Computed values

crystal	space group	case	theory	remark	result	measured
Al2GaAs3	Cmc21	-	hybrid DFT (HSE06)	-	calculated band-gap energy 2.0 eV	-
Ni3Sn	Pmmn	-	DFT (PBE)	-	volume 13 Å3/atom	Ni3Sn (Fm-3m): volume = 13.37 Å³/atom (diffraction)
orthorhombic PdNiGaAs(100) surface	Pmn21, No. 31	7.0 Å thick film	r²SCAN+rVV10	-	work function φ 4.8 eV	-
CdHgTeSe	Pm	-	DFT (PBEsol)	-	volume 31 Å3/atom	-
chalcostibite copper antimony disulphide(100) surface	-	6.0 Å thick film	DFT (PBEsol)	-	ionization potential (IP) 5.0 eV	CuSbS2 (Pnma): ionisation energy = 4.98 eV (XPS)
rhombohedral BeGePAs(11-20) surface	R3m, No. 160	7.5 Å thick film	DFT (PBEsol)	-	conduction band minimum below the vacuum level 4.9 eV	-
ZrGeO4	Cmmm	(100) surface, 9.8 Å film	DFT (PBEsol)	-	E_surf 1.0 J m⁻²	-
rhombohedral sodium bismuth disulfide(11-20) surface	R-3m, No. 166	12.0 Å thick film	DFT (PBEsol)	-	E_surf 0.5 J m⁻²	-
cubic palladium diselenide(001) surface	-	12.5 Å thick film	DFT (r2SCAN)	-	⟨d_NN⟩ 2.452 Å; distance between the top and bottom atomic planes of the slab 11.04 Å; minimum interatomic distance 2.372 Å	-
half-Heusler NbRuSb(110) surface	F-43m, No. 216	8.7 Å thick film	HSE06@PBE	-	ionization potential (IP) 4.4 eV	-
HfZrNbN3	Imm2	-	DFT (r2SCAN)	-	electronic density of states near the Fermi level (within about 0.2 eV) 0.302 states/eV per atom	-
Co2CuAg	P-6m2	-	DFT (PBEsol)	-	electronic density of states near the Fermi level (within about 0.4 eV) 1.072 states/eV per atom; degree of spin polarisation around E_F -68.86 %; largest atomic spin magnetic moment 1.787 Bohr magnetons	-
tetragonal ordered Sc0.5In0.5N(110) surface	P4/mmm, No. 123	9.1 Å thick film	DFT (PBEsol)	-	conduction band minimum below the vacuum level 3.8 eV	-
monoclinic ordered Hf0.5Zr0.5Se1.5Te0.5	Pm, No. 6	two-dimensional crystal, 2 monolayers	DFT-LDA	-	work function φ 5.2 eV	-
orthorhombic ordered NiGe0.5Si0.5	Pmc21, No. 26	-	PET-OMat-S (machine-learned potential)	-	frequency of the lowest Γ-point optical mode (negative values denote imaginary frequencies) 121.2 cm^-1	-
TiWMoC2	R3m	-	SCAN	-	electronic density of states near the Fermi level (within about 0.4 eV) 0.568 states/eV per atom	-
cubic Ti2ReRu	Fm-3m, No. 225	-	optB88-vdW	-	electronic density of states near the Fermi level (within about 0.4 eV) 0.636 states/eV per atom	-
rhombohedral ordered AlAs0.2Sb0.8(11-20) surface	R3m, No. 160	6.4 Å thick film	DFT (PBE)	doubtful	work function φ 5.0 eV	-
rhombohedral InAu2BiSb2(11-20) surface	R3m, No. 160	4.6 Å thick film	DFT (PBE)	-	⟨d_NN⟩ 2.764 Å; distance between the top and bottom atomic planes of the slab 3.550 Å; minimum interatomic distance 2.681 Å	-
rhombohedral ordered Ba0.5Sr0.5TiO3	R3m, No. 160	-	SevenNet-0+D3(BJ) (machine-learned potential)	-	highest Γ-point phonon frequency of the simulation cell 786.5 cm^-1	-
orthorhombic GaAl2PAs2(010) surface	Imm2, No. 44	18.0 Å thick film	DFT (PBE)	-	calculated band-gap energy 1.0 eV	-
In4GaP3As2	R3m	-	MACE-MPA-0 (machine-learned potential)	-	frequency of the lowest Γ-point optical mode (negative values denote imaginary frequencies) 34.28 cm^-1	-
CsKBr2	R-3m	(11-20) surface, 5.0 Å film	PBE+D3(BJ)	-	conduction band minimum below the vacuum level 1.5 eV	-
tetragonal strontium hafnium oxide	I4/mcm, No. 140	-	rSCAN	doubtful: it includes the strain energy of another functional's geometry	heat of formation -3.8 eV/atom	SrHfO3 (Pnma): formation enthalpy = -1784 kJ/mol (298 K, Kubaschewski's thermochemical tables)
ZrPtSi	F-43m	-	DFT (PBE)	-	calculated largest spacing between adjacent energy levels near the Fermi level 1.409 eV; calculated electronic gap between occupied and empty levels 1.409 eV	-
cubic Li8SO3	Pm-3m, No. 221	-	DFT (PBEsol)	-	static dielectric constant 10	-
rhombohedral diindium tritelluride	R-3m, No. 166	two-dimensional crystal, layer number N = 1	PBEsol+D3(BJ)	-	electronic density of states near the Fermi level (within about 0.2 eV) 0.400 states/eV per atom	-
orthorhombic InAl2Sb3(010) surface	Imm2, No. 44	6.7 Å thick film	DFT (r2SCAN)	-	conduction band minimum below the vacuum level 4.8 eV	-
rhombohedral Pb3CdTe4	R-3m, No. 166	neutral Te self-interstitial (Te_i), 32-atom simulation cell, with respect to the elemental phases	DFT (PBEsol)	doubtful	defect formation energy 2.2 eV	-
tetrataenite (NiFe)	-	(110) slab, 14.0 Å thick film	DFT (PBEsol)	-	electronic density of states near the Fermi level (within about 0.2 eV) 0.801 states/eV per atom; degree of spin polarisation around E_F -53.09 %; largest atomic spin magnetic moment 2.909 Bohr magnetons	-
orthorhombic ordered Mg0.8Cd0.2O(010) surface	Immm, No. 71	8.6 Å thick film	MACE-MPA-0 (machine-learned potential)	-	E_surf 0.6 J m⁻²	-
tetragonal lanthanum aluminum germanide	I41md, No. 109	-	DFT (PBEsol)	-	electronic density of states near the Fermi level (within about 0.4 eV) 0.310 states/eV per atom	-